r2SCAN meta-GGA gives Al2Se3 in Cc (+1% biaxial strain in the (001) plane) a cell volume per atom of 26 Å³ per atom. Measurements on unstrained Al2Se3 (Cc) find a volume of 24.63 Å³/atom (diffraction).
revTPSS predicts that Mg2PbS3 in #164 has a cell volume per atom of 20 Å³ per atom.
AM05 gives L12 CrNi3 (uniaxial strain ε = -2% along [001]) a cell volume per atom of 11 Å³ per atom.
r2SCAN meta-GGA predicts that CsSrP in P4/nmm has a cell volume per atom of 39 Å³ per atom.
r2SCAN+SOC predicts that BeZn3SeTe3 in Cm has a cell volume per atom of 26 Å³ per atom.
HSE06+D3(BJ) predicts that ordered PtSe1.5Te0.5 in #156 (at p = 0.5 GPa) has a cell volume per atom of 20 Å³ per atom.
GFN1-xTB (tight binding) predicts that Pb3HgSe2Te2 in R3m has a cell volume per atom of 27 Å³ per atom.
HSE06 hybrid DFT predicts that Ba2GeO4 in #139 (uniaxial strain ε = -1% along [001]) has a cell volume per atom of 15 Å³ per atom.
r2SCAN meta-GGA predicts that LiLaRhSb in #216 has a cell volume per atom of 20 Å³ per atom.
HISS+SOC predicts that CaB2TiO6 in R-3c has a cell volume per atom of 10 Å³ per atom.
r2SCAN+SOC predicts that B1 HfN has a cell volume per atom of 12 Å³ per atom. Measurements on it find a volume of 11.53 Å³/atom (diffraction).
PET-MAD-S 1.6 (machine-learned potential) gives Pd3Al in Immm a cell volume per atom of 15 Å³ per atom.
DFT (PBEsol) gives TiCo4Au in #216 (remark: doubtful) a cell volume per atom of 12 Å³ per atom.
r2SCAN meta-GGA predicts that TiCo7 in #225 (remark: doubtful) has a cell volume per atom of 11 Å³ per atom.
r2SCAN meta-GGA predicts that alpha-cristobalite SiO2 in P41212 (+3% uniaxial strain along [001]) has a cell volume per atom of 15 Å³ per atom. In experiments on unstrained SiO2 (P41212), the volume is 14.36 Å³/atom (301 K, diffraction).
DFT-LDA gives hcp Ag ((11-20) in-plane biaxial strain of -2%) a cell volume per atom of 16 Å³ per atom. In experiments on unstrained Ag (P63/mmc), the volume is 17.81 Å³/atom (diffraction).
HSE06 hybrid DFT gives Zn2Mg2SeTe3 in #160 a cell volume per atom of 30 Å³ per atom.
r2SCAN+rVV10 gives Ni2VSi3 in P-4m2 a cell volume per atom of 13 Å³ per atom.
DFT-LDA predicts that BaSeBr in Immm has a cell volume per atom of 34 Å³ per atom.
r2SCAN+SOC predicts that Ta3Cr in #123 has a cell volume per atom of 16 Å³ per atom.
r2SCAN meta-GGA gives Ti3TaNb2W3Al3 in #44 ((001) in-plane biaxial strain of +1%) a cell volume per atom of 17 Å³ per atom.
DFT-LDA predicts that InGa2AlN2As2 in #6 (at p = 6 GPa) has a cell volume per atom of 16 Å³ per atom.
SevenNet-0+D3(BJ) (machine-learned potential) gives Hf2ZrTiS4Se4 in C2/m a cell volume per atom of 22 Å³ per atom.
MACE-MPA-0 (machine-learned potential) predicts that TiIrRhGa in #216 has a cell volume per atom of 14 Å³ per atom.